DFT results

## cadmium molybdenum nitride CdMoN2 (P6_3mc)
PBEsol results
D(E) averaged from about 0.2 eV below to about 0.2 eV above E_F: 0.152 states/eV per atom

## lanthanum rhodium germanide La3Rh4Ge4 (Immm), biaxially strained by -1.5% in the (001) plane
r2SCAN results
a-axis lattice constant: 4.130 Å
b lattice parameter: 4.181 Å
length of lattice vector c: 25.73 Å
ρ: 8.363 g/cm3
⟨d_NN⟩: 2.655 Å
shortest bond length from Ge to its first coordination sphere: 2.448 Å
measured: La3Rh4Ge4 (Immm): a = 4.175, b = 4.241, c = 25.234 Å (X-ray diffraction, on the paper's own axes); unstrained La3Rh4Ge4 (U3Ni4Si4 type, Immm): density 8.32 g/cm³

## Cd4HgS2Te3 (Cm)
HSE06 results
theoretical band gap: 1.03 eV

## Ta-Nb-Mn-Ni compound TaNbMn2Ni4 (P4/mmm)
PBEsol results
atomic volume: 12.2 Å^3/atom

## indium aluminum antimonide InAlSb2 (R3m), biaxially strained by -1% in the (0001) plane
PBEsol results
electron effective mass: 0.04 m_e

## yttrium niobium vanadium oxide Y2NbVO8 (I-4m2), biaxially strained by -0.5% in the (110) plane
PBEsol results
atomic volume: 13.6 Å^3/atom

## Nb-Co compound Nb2Co (P-3m1), biaxially strained by -1% in the (0001) plane
r2SCAN results
net magnetization: 0.43 μB/atom

## lithium magnesium chloride Li2MgCl4 (Cmmm)
LAK results
atomic volume: 19.5 Å^3/atom